First-principles data

stannite copper zinc tin selenide
functional: PBEsol
mean atomic volume: 22.7 Å³ per atom
experimental value: volume 22.93 Å³/atom (diffraction)

Cs2NaAsCl6 (No. 225)
functional: WC
mean atomic volume: 28.0 Å³ per atom

HfTaNi6 (No. 187)
functional: HSE06
mean atomic volume: 12.2 Å³ per atom

CaCd2Sb2 (No. 164), at 6 GPa
functional: PBEsol
mean atomic volume: 25.1 Å³ per atom
experimental value: CaCd2Sb2 (P-3m1) at ambient pressure: volume 28.44 Å³/atom (diffraction)

monoclinic gallium sesquisulfide, -1% uniaxial strain along [010]
functional: r²SCAN
mean atomic volume: 21.8 Å³ per atom
experimental value: unstrained Ga2S3 (Cc): volume 21.34 Å³/atom (294 K, diffraction)

CsRbLi2SnSe4 (No. 3)
functional: PET-OMAD-S+D3(BJ) (machine-learned potential)
mean atomic volume: 27.3 Å³ per atom

Hg2AgAlS4 (No. 121)
functional: PBEsol
mean atomic volume: 23.0 Å³ per atom

LiNbO3-type zinc metatitanate
functional: SevenNet-l3i5 (machine-learned potential)
mean atomic volume: 10.6 Å³ per atom

CaLaRuCu (No. 38)
functional: vdW-DF3-opt1
mean atomic volume: 22.4 Å³ per atom

YLu3Ag2O4 (No. 38)
functional: PBEsol
mean atomic volume: 16.8 Å³ per atom

YZn2Ge (No. 123), +1.6% biaxial strain in the (001) plane
functional: HSE06
mean atomic volume: 19.4 Å³ per atom

LaAu2Sn2 (No. 139)
functional: MACE-MPA-0 (machine-learned potential)
mean atomic volume: 25.1 Å³ per atom